CuCoIrTa [F4̄3m] by r²SCAN -> atomic volume 13.5 Å³/atom
CuSr₂O₂Cl₂ [I4/mmm], +2% strain applied along the [110] axis by r²SCAN -> atomic volume 17.9 Å³/atom; vs experimental value: unstrained CuSr2O2Cl2 (I4/mmm): volume = 17.63 Å³/atom (diffraction)
L12 SnPd₃, -2% biaxial strain parallel to (001) by LDA -> atomic volume 15.1 Å³/atom; vs experimental value: unstrained SnPd3 (Pm-3m): volume = 15.61 Å³/atom (diffraction)
CIF₃ [Cmc2₁], -0.75% biaxial strain parallel to (010) by r2SCAN+D3(BJ) -> atomic volume 19.2 Å³/atom
C13H10N4S5 [C2] by r2SCAN+D3(BJ)-ATM -> atomic volume 12.4 Å³/atom
SnCdPb₂Te₄ [Cccm] by PBEsol -> atomic volume 31.2 Å³/atom
X2-Y₂SiO₅ [C2/c], +1.5% biaxial strain parallel to (010) by PBEsol -> atomic volume 13.6 Å³/atom; vs experimental value: unstrained Y2SiO5 (C2/c): volume = 13.32 Å³/atom (diffraction)
VSnO2 [R-3m] by MACE-MPA-0 (machine-learned potential) -> atomic volume 14.1 Å³/atom